Calculated properties

1. ScAsTe [Pnma]: r2SCAN meta-GGA E<sub>f</sub> -1.10 eV atom⁻¹
2. HfAsSe [Immm], (010) surface: r²SCAN+rVV10 surface formation energy 0.89 J m-2
3. distorted infinite-layer CaFeO<sub>2</sub>: r²SCAN+U volume per atom 12.8 Å^3/atom [experimental value: CaFeO2 (P4/mmm): volume = 12.69 Å³/atom (diffraction)]
4. GeAs<sub>4</sub>Te<sub>7</sub> [P-3m1], antisite germanium on the tellurium sublattice: the study of a defect (r²SCAN+rVV10, against HSE06's band edges) defect formation energy E<sub>f</sub> (E<sub>F</sub> at midgap, most favorable chemical potentials) 0.59 eV
5. TiAu<sub>3</sub> [Pmmn]: r2SCAN meta-GGA max. atomic moment 0.56 μB, magnetisation μ<sub>0M</sub> 0.00 T, Fermi-level spin polarization magnitude 0.00 %, ferromagnetic stabilization energy relative to the lowest competing magnetic order -24 meV per magnetic atom
6. ordered Mg<sub>0.75</sub>Cd<sub>0.25</sub>O [Pmn2<sub>1</sub>], neutral oxygen vacancy, O-rich growth conditions: HSE06 hybrid DFT formation enthalpy 4.82 eV
7. Cd<sub>3</sub>BeSe<sub>4</sub> [P-43m]: r²SCAN+rVV10 mass density 5.47 g cm⁻³, E<sub>hull</sub> (compound itself excluded from the hull) 37 meV/atom, energy of cohesion 3.07 eV atom⁻¹
8. LiTi<sub>7</sub>Al<sub>24</sub> [P4/mmm], (111) surface: r2SCAN meta-GGA surface formation energy 1.49 J m-2
9. Hf<sub>3</sub>ZnN [Cmcm], (130) surface: r²SCAN+rVV10 surface formation energy 2.21 J m-2
10. CaPd<sub>4</sub>Ga<sub>6</sub> [P-6m2], (10-10) surface: r2SCAN meta-GGA surface formation energy 1.01 J m-2
11. AlB2-type MgB<sub>2</sub> [P6/mmm]: r2SCAN meta-GGA B<sub>0</sub> 153 GPa [experimental value: bulk modulus = 143.9 GPa (ceramic, resonant ultrasound spectroscopy)]
12. Zn<sub>3</sub>Se<sub>2</sub>S [Cc]: HSE06 hybrid DFT calculated electronic band gap 2.74 eV
13. Pd4PbSb3 [Imm2]: r2SCAN meta-GGA net magnetization 0.00 μ_B/atom
14. ordered Mg<sub>0.25</sub>Cd<sub>0.75</sub>Te [P-43m], helium interstitial: r²SCAN+rVV10 binding energy (BE) of one additional He atom -0.29 eV, ΔV on adding one He atom 4.7 Å^3, change in total magnetic moment of the cell on adding one He atom 0.00 μB
15. Ba<sub>2</sub>Hf<sub>3</sub>O<sub>8</sub> [C2/m]: DD-r²SCANH with spin-orbit coupling calculated electronic band gap 6.99 eV
16. YMn2Ge2 [I4/mmm], no spin: r2SCAN meta-GGA volume per atom 16.1 Å^3/atom
17. Cs<sub>2</sub>Cd<sub>3</sub>Te<sub>4</sub> [Ibam]: r²SCAN+rVV10 mass density 5.42 g cm⁻³, E<sub>hull</sub> (compound itself excluded from the hull) -35 meV/atom, energy of cohesion 2.60 eV atom⁻¹ [experimental value: Cs2Cd3Te4 (phase not stated): density = 5.54 g/cm³]
18. In<sub>2</sub>AlP<sub>3</sub> [Cc]: r²SCAN+rVV10 E<sub>f</sub> -0.48 eV atom⁻¹
19. Ag<sub>8</sub>MoSb<sub>7</sub>S<sub>8</sub> [P1]: r²SCAN+rVV10 (remark: the magnetic order is undecided) max. atomic moment 0.96 μB, magnetisation μ<sub>0M</sub> 0.02 T, Fermi-level spin polarization magnitude 21 %, ferromagnetic stabilization energy relative to the lowest competing magnetic order 0.0 meV per magnetic atom
20. Hg<sub>8</sub>Cd<sub>3</sub>OsTe<sub>8</sub>S<sub>4</sub> [Cm]: HSEsol net magnetization 0.00 μ_B/atom
21. La3AlSe6 [Cmc21]: r2SCAN meta-GGA mass density 5.15 g cm⁻³, E<sub>hull</sub> (compound itself excluded from the hull) 6 meV/atom, energy of cohesion 5.09 eV atom⁻¹
22. YHfSn [I4/mmm]: r2SCAN meta-GGA E<sub>f</sub> -0.60 eV atom⁻¹
23. Ho2PSe [Pmmn], (010) surface: the study of adsorption in HSE06+D4 (starting from r²SCAN's structures) E<sub>ads</sub>(H) from HSE06+D4 0.09 eV
24. Sr2SeBr2 [P-3m1]: HSE06+D3 calculated direct gap E<sub>g</sub>^dir 4.76 eV, calculated fundamental gap including spin–orbit effects 4.17 eV, mass density 4.24 g cm⁻³, E<sub>hull</sub> (compound itself excluded from the hull) 46 meV/atom